DFT results

Hg2ZnSe2Te (#1)
functional: PBEsol
cell volume per atom: 28 Å^3/atom

Ag-Au-Sn compound Ag3AuSn4 (#64)
functional: SevenNet-l3i5 (machine-learned potential)
cell volume per atom: 24 Å^3/atom

calcium nitride hydride (Ca2NH) (#166)
functional: PET-OMat-S (machine-learned potential)
cell volume per atom: 16 Å^3/atom
measured: Ca2NH (Fd-3m): volume 16.28 Å³/atom (293 K, diffraction)

GaAlFe2La4C2 (#139)
functional: HSE06
remark: doubtful
cell volume per atom: 23 Å^3/atom

Tl2CO3 (C2/m)
functional: SevenNet-l3i5 (machine-learned potential)
cell volume per atom: 20 Å^3/atom

AlBiV2O8 (aluminum bismuth vanadium oxide) (#2)
functional: PBEsol
cell volume per atom: 11 Å^3/atom

Ta-Mo-Zn-Ga compound Ta4Mo2Zn3Ga (#38)
functional: PBEsol
cell volume per atom: 16 Å^3/atom

Cu8Al (I4/mmm)
functional: PET-OMat-S (machine-learned potential)
cell volume per atom: 12 Å^3/atom

Nb2TeS2 (#8)
functional: MACE-MPA-0 (machine-learned potential)
remark: doubtful: it relaxed to a cell whose proportions differ from the given one's by over 8%
cell volume per atom: 23 Å^3/atom

SrLa2SnO6 (strontium lanthanum tin oxide) (#14)
functional: r2SCAN
cell volume per atom: 16 Å^3/atom

Fe2Ca2P2CN (#74)
functional: r2SCAN+rVV10
cell volume per atom: 14 Å^3/atom

Sn4C2PSe (Amm2)
functional: r2SCAN
cell volume per atom: 18 Å^3/atom

V-Ni compound VNi (#65)
functional: r2SCAN
cell volume per atom: 12 Å^3/atom

Ga2GeSe (I-42d)
functional: PET-OMAD-S (machine-learned potential)
cell volume per atom: 24 Å^3/atom

BaSrAu2Sn2 (Imm2)
functional: PET-MAD-S 1.6 (machine-learned potential)
cell volume per atom: 30 Å^3/atom

Ti5Ru6Sb (titanium ruthenium antimonide) (#71)
functional: PBEsol
cell volume per atom: 14 Å^3/atom

Al2In2CaSrTe5Se3 (#1)
functional: PBEsol
cell volume per atom: 31 Å^3/atom

Hf-Ir-Cu-Al compound Hf3Ir2CuAl3 (#189)
functional: PET-OMat-S (machine-learned potential)
cell volume per atom: 17 Å^3/atom

Y5AgSe3S (Cm)
functional: PET-MAD-S 1.6 (machine-learned potential)
cell volume per atom: 24 Å^3/atom

TaCoTe5 (Cmcm)
functional: rVV10
cell volume per atom: 27 Å^3/atom

La2AcO4I (#123)
functional: PBEsol
cell volume per atom: 21 Å^3/atom

Ba3Na3AsSb2 (#189)
functional: MS0
cell volume per atom: 34 Å^3/atom

Ta3V3Si2 (R32)
functional: PBEsol
cell volume per atom: 15 Å^3/atom

Ir-Ni-Cu-Ag compound Ir2Ni12CuAg (#65)
functional: MACE-MPA-0 (machine-learned potential)
cell volume per atom: 12 Å^3/atom

Eu2PBr (R-3m)
functional: PBEsol
cell volume per atom: 27 Å^3/atom
measured: volume 30.39 Å³/atom (diffraction)

CaBaSrNSb (#47)
functional: PBEsol
cell volume per atom: 27 Å^3/atom

ZrTiTa3Si4 (zirconium titanium tantalum silicide) (#4)
functional: HSE06
cell volume per atom: 16 Å^3/atom

ordered AlAs0.4Sb0.6 (#160)
functional: HSE06
cell volume per atom: 27 Å^3/atom

CdPb2SeTe2 (#156)
functional: PBEsol
cell volume per atom: 29 Å^3/atom

Co-Fe-Ni compound Co2FeNi (#25)
functional: r2SCAN
remark: doubtful: this method may have relaxed the cell to another structure than the given one
cell volume per atom: 11 Å^3/atom

FeCo4Pd3Pt3Cu (Pm)
functional: MACE-MPA-0 (machine-learned potential)
cell volume per atom: 14 Å^3/atom

AuInTe4 (gold indium telluride) (#2)
functional: HSE06
remark: doubtful
cell volume per atom: 31 Å^3/atom